{"compound": "PdI2Br", "space_group": "C2/c", "method": "HSE06", "calculated band gap [eV]": 0.39}
{"compound": "Li2CdGeSe4", "space_group": "I-42m", "method": "DD-RSH-CAM with spin-orbit coupling", "calculated band gap [eV]": 2.88, "experiment": "Li2CdGeSe4 (Pna21): band gap = 2.5 eV (powder, diffuse reflectance)"}